First-principles data

Crystal  Symmetry  Case  Functional  Remark  Result  observed
Na₂TaNbO₆  Pmm2, orthorhombic  external pressure of 12 GPa  HSE06@PBE  -  theoretical lowest direct bandgap 4.139 eV  -
CaMg₂AsBi  P3m1, trigonal  -  PBEsol+D3(BJ)  -  average electron effective mass 0.07 m₀  -
PbCd₅S₂Se₄  Cm, monoclinic  uniaxially strained by +1.5% along [010]  DFT-PBEsol  -  average electron effective mass 0.20 m₀  -
Ca3AsSb  Pmm2  +2% biaxial strain in the (001) plane  LAK  -  volume per atom 38.2 Å³/atom  -
Al₂TeSe  -  2D slab  DFT-r2SCAN  doubtful  IP 5.71 eV  -
Sn₂ZrTiO₆  Pmm2, orthorhombic  uniaxially strained by +1.5% along [010]  DFT-r2SCAN  doubtful  directionally averaged hole effective mass (harmonic mean) 0.526 m₀  -
Al3N2P  P3m1  -  RPBE  -  volume per atom 13.7 Å³/atom  -
TiNbCu₃  I4mm, tetragonal  -  PET-OMat-S (machine-learned potential)  -  K0 145 GPa  -
NaNbS₂  P6₃/mmc, hexagonal  (101̄0) biaxial strain, ε = +3%  revPBE  -  theoretical energy band gap 0.51 eV  -
Ga₂Al₂P₃As  Amm2, orthorhombic  -  DFT-PBE  without LO-TO splitting  highest optical phonon frequency at Γ 422 cm^-1  -
CsMnI₃  P6₃/mmc, hexagonal  -  PW91+U  -  volume per atom 43.4 Å³/atom  volume = 40.42 Å³/atom (diffraction)
Fe₂SiP  Pmc2₁, orthorhombic  collinear AFM, moments changing sign from one (001) plane to the next  DFT-PBE  -  length of lattice vector a 2.935 Å; cell parameter along the b axis 5.905 Å; c 5.297 Å; ρ_calc 6.178 g/cm³; mean nearest-neighbor separation 2.261 Å  -